Simulation summary

According to GGA-PBE, Mo substituting for Nb in Li2NbAsO6 in R3 (1 in 4) (remark: doubtful) has a total spin magnetic moment of the cell of 1 Bohr magnetons. At the GGA-PBE level, a neutral Ca-on-Ag antisite in CaAg2P2 in I4/mmm (25-atom cell, from the pure elements) shows an energy of formation of -0.80 eV. According to WC, tungsten phosphide (WP) in #109 has a density of states within about 0.2 eV of the Fermi energy of 0.528 states/eV per atom and a ⟨v_F⟩ of 4.801 10⁵ m/s. According to GGA-PBEsol, a (001) slab of manganese ditelluride (MnTe2) in #205 (6.3 Å film) has a magnetic moment per atom of 1.02 μB per atom. At the GGA-PBEsol level, the (100) surface of Si2CGe in Pmn21 (11.7 Å film) shows a density of states within about 0.2 eV of the Fermi energy of 0.098 states/eV per atom. At the GGA-PBE level, a neutral N-on-C antisite defect (N_C) in Ti3HfCN3 in #160 (32-atom cell) shows a density of states within about 0.4 eV of the Fermi energy of 0.376 states/eV per atom. According to r²SCAN, the CdHgTe2 (11-20) surface in #160 (4.7 Å film) has a computed band gap of 1.90 eV. According to rSCAN, Hf3ZrSn4S16 in #10 (remark: doubtful: it includes the strain energy of another functional's geometry) has a formation energy from the elements of -1.11 eV/atom. According to MACE-MPA-0 (machine-learned potential), a neutral B interstitial in TaP2 in I4/mmm (27-atom cell, P-rich) has an energy of formation of 2.54 eV. According to GGA-PBEsol, a neutral Ag-on-As antisite defect (Ag_As) (next to 3 Ag) in Sr2PtAgAs2 in #187 (24-atom cell, from the pure elements) has an energy of formation of 1.91 eV. According to LDA, Al substituting for Si (next to 2 Co and 2 Ni) in Co3NiSi8 in P-1 (1 in 24) has a density of states within about 0.4 eV of the Fermi energy of 0.297 states/eV per atom. At the PBEsol+D3 level, Al6P5N in #157 (remark: doubtful: it includes the strain energy of another functional's geometry) shows a formation energy from the elements of -0.67 eV/atom. According to rev-vdW-DF2, GeBi2Te4 in #166 has a cell volume per atom of 32.5 A^3/atom. When it is measured, the volume is 29.61 Å³/atom (diffraction). According to GGA-PBE, KNaAu2 in #123 has a cell volume per atom of 26.9 A^3/atom. According to r²SCAN+D3(BJ), Sb incorporated on the Se sublattice (Sb_Se) (site 3 of 3) in Sn4Se7S in #156 (1 in 21) has a total spin magnetic moment of the cell of 1 Bohr magnetons and a highest spin magnetic moment among all atomic sites of 0.204 Bohr magnetons. At the LDA level, AlIn3 in #139 shows a cell volume per atom of 22.5 A^3/atom.